Relaxed structures from a DFT study of Mn on Si's site in Si3N4 (P31c)

They can include metastable forms and reference structures, such as a clean host or a free molecule. Learned potentials proposed many of the starting structures, and made any amorphous part.

A periodic cell (MnN48Si35, charge -2, net moment 5 μB), relaxed in DD-RSH-CAM with forces of up to 0.13 eV/Å left:
84
Lattice="3.8763 -6.7139 5.6197 -7.7525 0 5.6197 -3.8763 -6.7139 -5.6197" pbc="T T T"
N -3.851 -6.745 -3.991
N -2.713 -8.886 -2.614
N -6.346 -6.695 -2.584
N -2.557 -4.625 -2.593
N -5.056 -9.326 -1.296
N -8.794 -6.404 -1.263
N -1.021 -6.382 -1.257
N -1.149 -2.635 -1.27
Si -3.585 -8.381 -1.172
N -3.902 -6.659 -1.218
Si -5.523 -6.107 -1.164
Si -2.554 -5.584 -1.161
N -5.658 -4.383 -1.171
Mn -1.384 -10.083 -0.024
Si -6.174 -9.589 0.002
Si -7.976 -7.261 0.008
Si -0.191 -7.261 0.006
Si -5.238 -3.252 0.036
Si -2.307 -2.877 0.007
N -2.802 -8.677 0.235
N -6.33 -6.75 0.22
N -2.69 -4.559 0.219
N -8.769 -7.031 1.548
N -1.051 -7.004 1.524
N -1.687 -2.305 1.533
N -5.59 -9.022 1.552
Si -10.304 -7.861 1.645
Si -2.591 -7.813 1.62
N -5.022 -4.055 1.559
Si -1.621 -0.556 1.64
Si 0.308 -11.74 1.684
Si -5.509 -7.283 1.655
N -3.906 -6.664 1.695
Si -3.567 -4.993 1.655
N -1.133 -10.951 1.786
N -3.874 -11.182 2.527
N -7.727 -4.48 2.506
N -0.027 -4.504 2.455
Si -4.103 -12.858 2.828
Si -5.215 -10.152 2.826
Si -7.98 -6.159 2.835
Si -0.226 -6.193 2.797
Si 1.555 -3.87 2.762
Si -6.174 -3.82 2.812
Si -9.075 -3.446 2.803
Si -1.336 -3.443 2.802
Si -2.295 -10.535 2.869
N -6.488 -11.325 3.02
N -2.672 -8.831 3.03
N 1.353 -6.867 3.008
N -6.328 -6.667 3.036
N -2.622 -4.592 3.031
N -6.551 -2.139 3.018
N 2.214 -4.606 4.084
N -1.028 -6.402 4.348
N -5.541 -4.385 4.324
N -4.991 -9.357 4.354
Si -3.554 -8.408 4.448
Si 2.229 -6.221 4.365
Si -6.469 -12.3 4.464
N -3.87 -6.703 4.471
Si -5.5 -6.119 4.464
Si -2.556 -5.58 4.456
Si -7.428 -1.718 4.454
N -7.597 -8.821 5.226
N -0.007 -8.948 5.331
N -3.863 -2.221 5.298
Si -6.187 -9.59 5.611
Si -0.221 -7.261 5.626
Si -5.199 -3.261 5.593
N -2.614 -8.782 5.844
N 1.431 -6.771 5.813
N -2.677 -4.562 5.837
N -6.474 -2.114 5.82
N -6.561 -11.291 5.85
N -6.311 -6.633 5.873
N -5.498 -9.048 7.134
N -5.035 -4.07 7.098
Si -5.514 -7.315 7.241
N -1.028 -7.001 7.162
Si -2.566 -7.81 7.271
N -3.887 -6.697 7.28
Si -3.581 -4.992 7.272
N -3.872 -6.757 10.066

A periodic cell (MnN48Si35, charge -3, net moment 4 μB), relaxed in DD-RSH-CAM:
84
Lattice="3.8763 -6.7139 5.6197 -7.7525 0 5.6197 -3.8763 -6.7139 -5.6197" pbc="T T T"
N -3.872 -6.709 -4.035
N -2.697 -8.796 -2.686
N -6.341 -6.691 -2.601
N -2.573 -4.634 -2.61
N -5.087 -9.304 -1.295
N -8.782 -6.395 -1.274
N -1.02 -6.379 -1.263
N -1.148 -2.652 -1.28
Si -3.505 -8.523 -1.158
N -3.887 -6.708 -1.224
Si -5.486 -6.134 -1.181
Si -2.574 -5.614 -1.177
N -5.635 -4.393 -1.186
Mn -1.603 -10.134 -0.123
Si -6.18 -9.584 0.002
Si -0.226 -7.284 0.013
Si -7.962 -7.249 -0.006
Si -5.24 -3.261 0.029
Si -2.304 -2.894 0.001
N -6.315 -6.748 0.209
N -2.7 -4.572 0.211
N -2.786 -8.599 0.312
N -8.77 -6.997 1.514
N -1.04 -6.965 1.55
N -1.681 -2.318 1.526
N -5.593 -9.017 1.555
Si -10.313 -7.809 1.584
N -5.023 -4.056 1.557
Si -1.618 -0.563 1.628
Si 0.282 -11.712 1.653
N -1.148 -10.906 1.743
Si -2.574 -7.768 1.684
Si -5.507 -7.278 1.65
N -3.913 -6.645 1.737
Si -3.565 -4.986 1.661
N -3.86 -11.167 2.533
N -7.732 -4.479 2.508
N 0.011 -4.485 2.542
Si -4.097 -12.846 2.823
Si -5.213 -10.15 2.821
Si -7.987 -6.161 2.826
Si -0.211 -6.169 2.823
Si -6.173 -3.829 2.812
Si -9.092 -3.457 2.791
Si -1.329 -3.44 2.826
Si -2.279 -10.518 2.862
Si 1.572 -3.792 2.929
N -6.454 -11.344 3.003
N 1.35 -6.885 3.023
N -6.335 -6.664 3.033
N -2.621 -4.591 3.036
N -6.547 -2.152 3.002
N -2.667 -8.819 3.068
N 2.506 -4.691 3.991
Si 2.286 -6.263 4.349
N -5.552 -4.387 4.335
N -5.015 -9.345 4.351
N -1.035 -6.398 4.365
Si -7.413 -1.752 4.44
Si -6.477 -12.303 4.452
Si -3.57 -8.405 4.467
N -3.882 -6.699 4.489
Si -5.515 -6.122 4.472
Si -2.565 -5.573 4.469
N -0.006 -8.953 5.337
N -7.672 -8.857 5.255
N -3.871 -2.217 5.311
Si -6.236 -9.592 5.599
Si -0.216 -7.261 5.625
Si -5.204 -3.265 5.625
N -6.556 -11.295 5.837
N 1.438 -6.773 5.797
N -2.707 -4.555 5.846
N -6.47 -2.11 5.798
N -2.618 -8.788 5.851
N -6.331 -6.662 5.869
N -5.519 -9.055 7.123
N -5.053 -4.042 7.133
Si -5.528 -7.322 7.243
N -1.025 -7.001 7.159
Si -2.569 -7.805 7.271
N -3.899 -6.701 7.287
Si -3.623 -4.976 7.301
N -3.833 -6.81 10.063

A periodic cell (MnN48Si35, charge +3, net moment 4 μB), relaxed in DD-RSH-CAM with forces of up to 0.10 eV/Å left:
84
Lattice="3.8763 -6.7139 5.6197 -7.7525 0 5.6197 -3.8763 -6.7139 -5.6197" pbc="T T T"
N -3.882 -6.724 -3.908
N -2.678 -8.864 -2.602
N -6.328 -6.665 -2.583
N -2.607 -4.613 -2.591
N -1.701 -11.183 -1.381
N -5.031 -9.356 -1.271
N -8.799 -6.375 -1.261
N -1.013 -6.386 -1.285
N -5.578 -4.388 -1.251
N -1.161 -2.617 -1.275
Si -3.534 -8.521 -1.154
N -3.868 -6.732 -1.089
Si -5.57 -6.106 -1.143
Si -2.505 -5.549 -1.147
Mn -1.173 -10.102 -0.016
Si -6.191 -9.59 -0.003
Si -8.001 -7.264 0.005
Si -0.232 -7.169 0.018
Si -5.212 -3.264 0.017
Si -2.304 -2.866 0.009
N -2.551 -8.854 0.214
N -6.353 -6.742 0.22
N -2.67 -4.558 0.217
N -5.563 -9.024 1.527
N -8.792 -7 1.538
N -1.025 -7.024 1.538
N -3.868 -6.727 1.519
N -5.032 -4.099 1.533
N -1.694 -2.318 1.547
N -1.168 -10.827 1.632
Si -2.527 -7.868 1.634
Si -10.299 -7.844 1.648
Si -5.529 -7.303 1.627
Si -3.559 -4.992 1.631
Si 0.315 -11.746 1.692
Si -1.649 -0.598 1.664
N -3.891 -11.183 2.521
N -7.75 -4.472 2.498
N -0.02 -4.488 2.485
Si -4.103 -12.862 2.827
Si -5.228 -10.143 2.798
Si -7.957 -6.152 2.795
Si -0.25 -6.156 2.829
Si -6.176 -3.839 2.803
Si 1.538 -3.832 2.754
Si -1.359 -3.456 2.808
Si -9.083 -3.443 2.828
Si -2.356 -10.524 2.866
N -6.517 -11.293 3.019
N -2.698 -8.834 3.035
N -6.305 -6.674 3.022
N 1.386 -6.721 3.021
N -2.626 -4.638 3.022
N -6.55 -2.152 3.021
N -5.026 -9.342 4.344
N -5.567 -4.389 4.337
Si -6.456 -12.297 4.416
N -1.028 -6.408 4.361
Si 2.22 -6.188 4.427
Si -7.434 -1.731 4.441
Si -3.558 -8.413 4.475
N -3.88 -6.707 4.528
Si -5.512 -6.107 4.455
Si -2.544 -5.582 4.469
N -7.685 -8.857 5.253
N 0.002 -8.946 5.328
N -3.878 -2.223 5.31
Si -6.131 -9.605 5.618
Si -0.214 -7.266 5.628
Si -5.225 -3.252 5.595
N -6.739 -11.244 5.788
N -2.616 -8.813 5.846
N 1.445 -6.759 5.837
N -6.326 -6.723 5.842
N -2.686 -4.563 5.836
N -6.497 -2.08 5.825
N -5.058 -4.084 7.12
N -5.578 -9.048 7.152
N -1.012 -7.01 7.166
Si -2.488 -7.873 7.277
Si -5.578 -7.327 7.268
N -3.881 -6.71 7.296
Si -3.574 -4.922 7.257
N -3.882 -6.731 9.959

A periodic cell (MnN48Si35, charge +3, net moment 2 μB), relaxed in HSE06 with forces of up to 0.14 eV/Å left:
84
Lattice="3.8763 -6.7139 5.6197 -7.7525 0 5.6197 -3.8763 -6.7139 -5.6197" pbc="T T T"
N -3.885 -6.717 -3.925
N -2.67 -8.852 -2.596
N -6.326 -6.674 -2.58
N -2.62 -4.61 -2.588
N -1.69 -11.15 -1.344
N -5.029 -9.352 -1.272
N -8.794 -6.379 -1.267
N -1.015 -6.397 -1.286
N -5.567 -4.393 -1.264
N -1.163 -2.617 -1.28
Si -3.539 -8.502 -1.154
N -3.865 -6.734 -1.069
Si -5.552 -6.115 -1.142
Si -2.513 -5.563 -1.149
Mn -1.185 -10.082 -0.011
Si -6.189 -9.594 -0.006
Si -7.999 -7.264 0
Si -0.232 -7.187 0.016
Si -5.213 -3.266 0.008
Si -2.304 -2.869 0.004
N -2.553 -8.875 0.218
N -6.352 -6.735 0.226
N -2.66 -4.563 0.218
N -5.561 -9.027 1.524
N -8.791 -7.003 1.533
N -1.029 -7.015 1.538
N -3.866 -6.728 1.54
N -5.034 -4.102 1.527
N -1.694 -2.317 1.542
N -1.162 -10.802 1.606
Si -2.515 -7.872 1.642
Si -10.301 -7.838 1.646
Si -5.538 -7.309 1.632
Si -3.557 -4.98 1.632
Si 0.316 -11.737 1.679
Si -1.649 -0.596 1.661
N -3.889 -11.188 2.498
N -7.751 -4.473 2.483
N -0.013 -4.481 2.481
Si -4.1 -12.867 2.82
Si -5.224 -10.145 2.797
Si -7.965 -6.152 2.794
Si -0.246 -6.153 2.824
Si -6.178 -3.84 2.8
Si 1.543 -3.82 2.761
Si -9.089 -3.445 2.82
Si -1.357 -3.449 2.807
Si -2.354 -10.527 2.855
N -6.518 -11.29 3.022
N -2.687 -8.835 3.04
N -6.314 -6.685 3.027
N 1.393 -6.713 3.028
N -2.631 -4.626 3.026
N -6.541 -2.15 3.025
N -5.032 -9.345 4.345
N -5.568 -4.392 4.337
Si -6.442 -12.294 4.419
N -1.03 -6.406 4.355
Si 2.217 -6.173 4.437
Si -7.435 -1.739 4.443
Si -3.564 -8.422 4.475
N -3.881 -6.711 4.512
Si -5.517 -6.111 4.457
Si -2.545 -5.582 4.467
N -7.715 -8.884 5.298
N 0.002 -8.946 5.308
N -3.878 -2.226 5.297
Si -6.147 -9.599 5.618
Si -0.219 -7.267 5.623
Si -5.226 -3.256 5.597
N -6.714 -11.252 5.788
N -2.623 -8.821 5.847
N -6.328 -6.724 5.845
N 1.436 -6.743 5.842
N -2.681 -4.568 5.84
N -6.505 -2.09 5.832
N -5.053 -4.086 7.128
N -5.575 -9.043 7.152
N -1.016 -7.01 7.16
Si -2.501 -7.866 7.276
Si -5.564 -7.321 7.271
N -3.88 -6.713 7.309
Si -3.573 -4.944 7.26
N -3.881 -6.728 9.968

A periodic cell (MnN48Si35, charge +1, atomic moments summing to 1.9 μB), relaxed in HSE06 with forces of up to 0.17 eV/Å left:
84
Lattice="3.8763 -6.7139 5.6197 -7.7525 0 5.6197 -3.8763 -6.7139 -5.6197" pbc="T T T"
N -3.882 -6.715 -3.975
N -2.664 -8.857 -2.605
N -6.33 -6.678 -2.589
N -2.621 -4.601 -2.598
N -1.696 -11.155 -1.337
N -5.018 -9.343 -1.272
N -8.79 -6.387 -1.263
N -1.032 -6.392 -1.281
N -5.57 -4.405 -1.26
N -1.165 -2.618 -1.27
Si -3.545 -8.433 -1.178
N -3.868 -6.731 -1.164
Si -5.503 -6.143 -1.158
Si -2.569 -5.589 -1.164
Mn -1.228 -10.054 -0.018
Si -6.178 -9.598 -0.002
Si -7.976 -7.259 0.003
Si -0.232 -7.179 0.017
Si -5.225 -3.273 0.012
Si -2.31 -2.887 0.008
N -2.569 -8.846 0.216
N -6.329 -6.743 0.221
N -2.679 -4.576 0.216
N -5.557 -9.028 1.53
N -8.79 -7.001 1.53
N -1.03 -7.013 1.543
N -5.036 -4.1 1.535
N -1.69 -2.314 1.539
N -1.168 -10.81 1.593
Si -10.311 -7.835 1.635
Si -5.502 -7.295 1.644
N -3.868 -6.724 1.643
Si -3.564 -5.016 1.644
Si -1.639 -0.585 1.649
Si 0.323 -11.745 1.662
Si -2.55 -7.839 1.658
N -3.889 -11.19 2.509
N -7.755 -4.471 2.496
N -0.01 -4.481 2.49
Si -4.105 -12.877 2.819
Si -5.237 -10.153 2.805
Si -7.972 -6.155 2.805
Si -0.23 -6.16 2.827
Si -6.18 -3.825 2.805
Si 1.554 -3.824 2.761
Si -9.094 -3.435 2.821
Si -1.357 -3.443 2.812
Si -2.344 -10.536 2.859
N -6.518 -11.307 3.021
N -2.671 -8.849 3.037
N -6.332 -6.691 3.026
N 1.408 -6.71 3.026
N -2.627 -4.608 3.028
N -6.554 -2.14 3.025
N -5.033 -9.337 4.344
N -5.564 -4.395 4.335
Si -6.456 -12.308 4.432
N -1.033 -6.408 4.351
Si 2.242 -6.19 4.446
Si -5.504 -6.125 4.444
Si -3.559 -8.405 4.462
N -3.88 -6.712 4.458
Si -2.563 -5.588 4.457
Si -7.436 -1.714 4.454
N -0.004 -8.95 5.319
N -7.717 -8.878 5.302
N -3.871 -2.228 5.308
Si -6.144 -9.593 5.626
Si -0.232 -7.267 5.63
Si -5.217 -3.268 5.604
N -6.659 -11.25 5.802
N -2.628 -8.823 5.841
N -6.329 -6.719 5.84
N 1.417 -6.74 5.842
N -2.675 -4.569 5.836
N -6.497 -2.111 5.835
N -5.041 -4.097 7.131
N -5.569 -9.028 7.154
N -1.033 -7.016 7.163
Si -2.562 -7.834 7.267
Si -5.506 -7.287 7.261
N -3.88 -6.713 7.268
Si -3.57 -5.011 7.252
N -3.878 -6.727 10.076

A periodic cell (MnN48Si35, atomic moments summing to 2.9 μB), relaxed in HSE06 with forces of up to 0.13 eV/Å left:
84
Lattice="3.8763 -6.7139 5.6197 -7.7525 0 5.6197 -3.8763 -6.7139 -5.6197" pbc="T T T"
N -3.868 -6.74 -3.978
N -2.66 -8.871 -2.595
N -6.343 -6.701 -2.582
N -2.625 -4.599 -2.606
N -1.705 -11.227 -1.347
N -5.014 -9.336 -1.27
N -8.795 -6.396 -1.262
N -1.03 -6.364 -1.278
N -5.594 -4.4 -1.256
N -1.161 -2.627 -1.273
Si -3.54 -8.407 -1.167
N -3.883 -6.704 -1.183
Si -5.514 -6.134 -1.165
Si -2.574 -5.577 -1.17
Mn -1.225 -10.017 -0.06
Si -6.171 -9.595 -0.001
Si -7.976 -7.262 0.005
Si -0.228 -7.166 0.02
Si -5.234 -3.275 0.006
Si -2.309 -2.884 0.009
N -2.582 -8.743 0.205
N -6.331 -6.74 0.223
N -2.683 -4.57 0.218
N -5.563 -9.024 1.537
N -8.782 -7.016 1.537
N -1.032 -6.986 1.548
N -5.036 -4.09 1.536
N -1.686 -2.321 1.542
N -1.196 -10.913 1.594
Si -10.304 -7.853 1.643
Si -2.552 -7.822 1.644
Si -5.504 -7.288 1.648
Si -3.565 -5.007 1.649
Si 0.293 -11.751 1.657
N -3.879 -6.704 1.659
Si -1.632 -0.585 1.653
N -3.893 -11.194 2.512
N -7.752 -4.469 2.489
N -0.005 -4.487 2.492
Si -4.107 -12.878 2.822
Si -2.324 -10.549 2.822
Si -5.232 -10.155 2.809
Si -7.975 -6.151 2.809
Si -0.222 -6.166 2.832
Si -6.18 -3.824 2.804
Si 1.565 -3.848 2.794
Si -9.1 -3.438 2.81
Si -1.343 -3.445 2.818
N -6.516 -11.31 3.026
N -2.669 -8.851 3.022
N 1.394 -6.765 3.027
N -6.333 -6.685 3.033
N -2.626 -4.599 3.033
N -6.553 -2.141 3.024
N -5.028 -9.336 4.342
N -5.556 -4.391 4.331
Si -6.462 -12.307 4.445
Si -3.555 -8.41 4.447
N -1.032 -6.407 4.358
Si 2.233 -6.211 4.436
N -3.876 -6.711 4.461
Si -5.501 -6.121 4.452
Si -2.561 -5.586 4.459
Si -7.433 -1.719 4.456
N -0.008 -8.957 5.319
N -7.689 -8.825 5.287
N -3.867 -2.231 5.309
Si -6.159 -9.585 5.619
Si -0.231 -7.274 5.633
Si -5.211 -3.272 5.609
N -6.634 -11.253 5.812
N -2.629 -8.818 5.838
N 1.42 -6.773 5.84
N -2.675 -4.568 5.84
N -6.492 -2.122 5.834
N -6.325 -6.671 5.856
N -5.552 -9.028 7.143
N -5.039 -4.093 7.137
N -1.036 -7.019 7.163
Si -2.567 -7.833 7.266
Si -5.511 -7.289 7.256
N -3.882 -6.71 7.271
Si -3.571 -5.009 7.26
N -3.876 -6.74 10.077

A periodic cell (MnN48Si35, charge -1, atomic moments summing to 3.7 μB), relaxed in HSE06 with forces of up to 0.12 eV/Å left:
84
Lattice="3.8763 -6.7139 5.6197 -7.7525 0 5.6197 -3.8763 -6.7139 -5.6197" pbc="T T T"
N -3.859 -6.74 -3.981
N -2.676 -8.875 -2.603
N -6.345 -6.702 -2.58
N -2.603 -4.607 -2.597
N -1.635 -11.264 -1.463
N -5.022 -9.332 -1.277
N -8.795 -6.395 -1.261
N -1.03 -6.369 -1.268
N -1.154 -2.634 -1.274
Si -3.55 -8.394 -1.169
N -3.892 -6.685 -1.193
Si -5.519 -6.121 -1.162
Si -2.567 -5.576 -1.165
N -5.629 -4.393 -1.203
Mn -1.31 -10.022 -0.053
Si -6.168 -9.594 0
Si -7.974 -7.26 0.001
Si -0.225 -7.229 0.005
Si -5.237 -3.263 0.026
Si -2.307 -2.882 0.007
N -2.659 -8.708 0.224
N -6.329 -6.743 0.226
N -2.683 -4.566 0.224
N -5.573 -9.021 1.542
N -8.774 -7.026 1.538
N -1.037 -7.001 1.538
N -1.683 -2.311 1.536
Si -10.304 -7.855 1.643
Si -2.567 -7.818 1.648
N -5.025 -4.073 1.552
Si -1.625 -0.567 1.646
Si 0.285 -11.739 1.673
N -1.178 -10.929 1.691
Si -5.506 -7.284 1.655
N -3.889 -6.687 1.682
Si -3.563 -5 1.658
N -3.885 -11.183 2.525
N -7.745 -4.476 2.487
N -0.005 -4.496 2.476
Si -4.104 -12.865 2.826
Si -5.228 -10.151 2.818
Si -7.982 -6.157 2.819
Si -0.218 -6.181 2.815
Si 1.576 -3.856 2.774
Si -6.181 -3.822 2.804
Si -9.097 -3.444 2.802
Si -1.33 -3.441 2.81
Si -2.305 -10.542 2.853
N -6.505 -11.317 3.025
N -2.67 -8.84 3.039
N 1.375 -6.821 3.024
N -6.335 -6.677 3.036
N -2.619 -4.592 3.036
N -6.548 -2.139 3.024
N -5.018 -9.343 4.35
N -5.555 -4.393 4.324
N -1.029 -6.405 4.352
Si 2.241 -6.205 4.4
Si -6.469 -12.303 4.458
Si -3.56 -8.409 4.457
N -3.875 -6.705 4.47
Si -5.505 -6.125 4.459
Si -2.556 -5.584 4.46
Si -7.43 -1.722 4.457
N -7.676 -8.841 5.205
N -0.007 -8.951 5.325
N -3.862 -2.227 5.292
Si -6.193 -9.587 5.606
Si -0.224 -7.264 5.63
Si -5.204 -3.268 5.591
N -6.604 -11.27 5.834
N -2.628 -8.803 5.849
N 1.427 -6.762 5.826
N -2.667 -4.567 5.842
N -6.483 -2.122 5.829
N -6.329 -6.679 5.857
N -5.544 -9.041 7.133
N -5.035 -4.082 7.105
Si -5.518 -7.308 7.25
N -1.032 -7.007 7.164
Si -2.567 -7.82 7.272
N -3.889 -6.705 7.278
Si -3.576 -5.001 7.265
N -3.87 -6.754 10.074

A periodic cell (MnN48Si35, charge -2, atomic moments summing to 4.5 μB), relaxed in HSE06 with forces of up to 0.11 eV/Å left:
84
Lattice="3.8763 -6.7139 5.6197 -7.7525 0 5.6197 -3.8763 -6.7139 -5.6197" pbc="T T T"
N -3.85 -6.742 -3.991
N -2.706 -8.878 -2.611
N -6.347 -6.702 -2.58
N -2.564 -4.621 -2.591
N -5.053 -9.326 -1.299
N -8.793 -6.403 -1.267
N -1.023 -6.381 -1.259
N -1.147 -2.639 -1.275
Si -3.579 -8.387 -1.169
N -3.901 -6.664 -1.216
Si -5.522 -6.107 -1.163
Si -2.556 -5.585 -1.16
N -5.663 -4.384 -1.179
Mn -1.392 -10.082 -0.021
Si -6.17 -9.591 -0.002
Si -7.973 -7.258 0.002
Si -0.198 -7.266 0.003
Si -5.241 -3.254 0.029
Si -2.305 -2.879 0.001
N -2.8 -8.694 0.243
N -6.329 -6.742 0.226
N -2.683 -4.562 0.224
N -8.766 -7.035 1.544
N -1.05 -7.004 1.525
N -1.688 -2.303 1.529
N -5.593 -9.021 1.55
Si -10.304 -7.859 1.644
Si -2.586 -7.819 1.625
N -5.018 -4.054 1.554
Si -1.62 -0.555 1.643
Si 0.309 -11.737 1.678
Si -5.507 -7.283 1.658
N -3.902 -6.667 1.7
Si -3.564 -4.994 1.658
N -1.133 -10.941 1.769
N -0.022 -4.501 2.445
N -3.875 -11.181 2.515
N -7.726 -4.482 2.493
Si -4.102 -12.859 2.823
Si -5.219 -10.15 2.823
Si -7.979 -6.163 2.832
Si -0.222 -6.192 2.796
Si 1.56 -3.861 2.765
Si -6.171 -3.82 2.807
Si -9.077 -3.447 2.795
Si -1.336 -3.441 2.797
Si -2.295 -10.529 2.859
N -6.494 -11.32 3.027
N -2.665 -8.826 3.04
N 1.355 -6.871 3.021
N -6.329 -6.677 3.043
N -2.626 -4.587 3.038
N -6.544 -2.137 3.024
N 2.217 -4.592 4.096
N -1.028 -6.396 4.348
N -5.542 -4.388 4.321
N -4.991 -9.36 4.354
Si 2.231 -6.213 4.376
Si -6.468 -12.301 4.466
Si -3.556 -8.408 4.454
N -3.872 -6.702 4.478
Si -5.504 -6.122 4.47
Si -2.557 -5.579 4.46
Si -7.428 -1.718 4.455
N -7.612 -8.833 5.212
N -0.007 -8.948 5.319
N -3.861 -2.221 5.284
Si -6.193 -9.595 5.606
Si -0.221 -7.258 5.623
Si -5.199 -3.261 5.587
N 1.429 -6.761 5.821
N -2.67 -4.564 5.845
N -6.48 -2.12 5.823
N -6.543 -11.298 5.856
N -2.621 -8.787 5.852
N -6.32 -6.631 5.88
N -5.501 -9.047 7.128
N -5.033 -4.065 7.097
Si -5.518 -7.314 7.247
N -1.029 -7.003 7.159
Si -2.568 -7.809 7.275
N -3.89 -6.696 7.286
Si -3.583 -4.991 7.277
N -3.872 -6.757 10.071

A periodic cell (MnN48Si35, charge -3, atomic moments summing to 3.9 μB), relaxed in HSE06 with forces of up to 0.13 eV/Å left:
84
Lattice="3.8763 -6.7139 5.6197 -7.7525 0 5.6197 -3.8763 -6.7139 -5.6197" pbc="T T T"
N -3.875 -6.701 -4.037
N -2.699 -8.784 -2.693
N -6.346 -6.7 -2.594
N -2.591 -4.626 -2.604
N -5.073 -9.311 -1.288
N -8.786 -6.393 -1.278
N -1.025 -6.378 -1.259
N -1.148 -2.66 -1.285
Si -3.492 -8.527 -1.156
N -3.886 -6.718 -1.221
Si -5.484 -6.138 -1.179
Si -2.582 -5.614 -1.176
N -5.633 -4.398 -1.197
Mn -1.663 -10.13 -0.165
Si -6.179 -9.588 0
Si -0.234 -7.291 0.014
Si -7.962 -7.246 -0.015
Si -5.24 -3.264 0.02
Si -2.301 -2.893 0
N -6.316 -6.741 0.217
N -2.686 -4.573 0.214
N -2.787 -8.62 0.323
N -8.764 -6.997 1.512
N -1.677 -2.314 1.527
Si 0.276 -11.698 1.642
N -5.594 -9.019 1.553
Si -10.313 -7.8 1.577
N -1.038 -6.958 1.555
N -5.018 -4.058 1.551
Si -1.619 -0.559 1.634
N -1.154 -10.884 1.707
Si -2.565 -7.774 1.695
Si -5.5 -7.281 1.653
N -3.904 -6.649 1.742
Si -3.559 -4.987 1.659
N -3.859 -11.162 2.522
N -7.734 -4.483 2.49
N 0.028 -4.48 2.557
Si -4.099 -12.843 2.819
Si -2.274 -10.512 2.847
Si -5.213 -10.146 2.824
Si -7.988 -6.164 2.828
Si -0.2 -6.167 2.829
Si -6.173 -3.834 2.805
Si -9.099 -3.46 2.78
Si -1.319 -3.436 2.824
Si 1.593 -3.779 2.948
N -6.454 -11.34 3.004
N 1.356 -6.889 3.037
N -6.336 -6.676 3.037
N -2.619 -4.584 3.038
N -6.535 -2.155 3.005
N -2.658 -8.814 3.081
N 2.53 -4.681 4.017
N -5.552 -4.388 4.333
N -5.024 -9.342 4.357
N -1.039 -6.397 4.363
Si 2.291 -6.26 4.365
Si -7.412 -1.762 4.439
Si -6.483 -12.303 4.452
Si -3.575 -8.408 4.475
N -3.884 -6.7 4.494
Si -5.519 -6.124 4.475
Si -2.567 -5.571 4.473
N -7.702 -8.872 5.239
N -0.005 -8.952 5.325
N -3.868 -2.215 5.289
Si -6.255 -9.596 5.597
Si -0.218 -7.259 5.621
Si -5.201 -3.266 5.623
N -6.534 -11.303 5.841
N 1.434 -6.765 5.805
N -6.474 -2.119 5.803
N -2.625 -8.798 5.859
N -6.339 -6.661 5.872
N -2.699 -4.56 5.855
N -5.526 -9.052 7.119
N -5.05 -4.031 7.141
Si -5.53 -7.32 7.246
N -1.026 -7.001 7.157
Si -2.57 -7.806 7.274
N -3.901 -6.699 7.289
Si -3.624 -4.975 7.305
N -3.831 -6.819 10.067

A periodic cell (MnN48Si35, charge +3, atomic moments summing to 3.4 μB), relaxed in HSE06 with forces of up to 0.11 eV/Å left:
84
Lattice="3.8763 -6.7139 5.6197 -7.7525 0 5.6197 -3.8763 -6.7139 -5.6197" pbc="T T T"
N -3.885 -6.717 -3.926
N -2.672 -8.854 -2.598
N -6.326 -6.675 -2.581
N -2.617 -4.609 -2.588
N -1.699 -11.153 -1.348
N -5.031 -9.356 -1.271
N -8.791 -6.38 -1.269
N -1.016 -6.396 -1.284
N -5.572 -4.39 -1.26
N -1.161 -2.623 -1.274
Si -3.544 -8.5 -1.159
Si -2.516 -5.563 -1.15
N -3.867 -6.733 -1.084
Si -5.552 -6.112 -1.146
Mn -1.203 -10.072 -0.016
Si -6.191 -9.598 -0.004
Si -7.993 -7.263 -0.003
Si -0.228 -7.189 0.013
Si -5.216 -3.262 0.009
Si -2.306 -2.871 0.004
N -2.563 -8.865 0.219
N -6.347 -6.738 0.223
N -2.664 -4.563 0.217
N -5.565 -9.027 1.525
N -8.788 -7.007 1.532
N -1.024 -7.017 1.537
N -3.865 -6.726 1.539
N -5.034 -4.097 1.529
N -1.696 -2.317 1.544
N -1.161 -10.8 1.604
Si -2.517 -7.866 1.644
Si -10.299 -7.838 1.647
Si -5.534 -7.308 1.632
Si -3.559 -4.982 1.632
Si 0.319 -11.736 1.679
Si -1.65 -0.595 1.66
N -3.887 -11.184 2.497
N -7.751 -4.476 2.483
N -0.017 -4.483 2.475
Si -4.098 -12.865 2.819
Si -5.228 -10.146 2.797
Si -7.962 -6.157 2.795
Si -0.245 -6.155 2.824
Si -6.179 -3.837 2.799
Si 1.54 -3.822 2.757
Si -1.361 -3.452 2.807
Si -9.088 -3.444 2.821
Si -2.35 -10.525 2.855
N -6.518 -11.293 3.023
N -2.686 -8.834 3.039
N -6.311 -6.684 3.026
N 1.393 -6.713 3.026
N -2.635 -4.627 3.028
N -6.546 -2.149 3.027
N -5.029 -9.343 4.343
N -5.571 -4.392 4.336
Si -6.436 -12.291 4.424
N -1.026 -6.404 4.357
Si 2.216 -6.173 4.436
Si -7.436 -1.739 4.446
Si -3.563 -8.417 4.474
N -3.881 -6.709 4.51
Si -5.515 -6.112 4.457
Si -2.546 -5.585 4.468
N -7.711 -8.884 5.289
N 0.002 -8.944 5.306
N -3.879 -2.228 5.296
Si -6.143 -9.602 5.617
Si -0.219 -7.264 5.627
Si -5.225 -3.26 5.598
N -6.69 -11.258 5.799
N -2.626 -8.818 5.848
N -6.325 -6.726 5.847
N 1.436 -6.74 5.842
N -2.683 -4.572 5.841
N -6.501 -2.09 5.832
N -5.053 -4.086 7.13
N -5.575 -9.044 7.153
N -1.016 -7.011 7.164
Si -2.505 -7.864 7.278
Si -5.558 -7.322 7.272
N -3.88 -6.713 7.318
Si -3.574 -4.949 7.263
N -3.88 -6.725 9.98
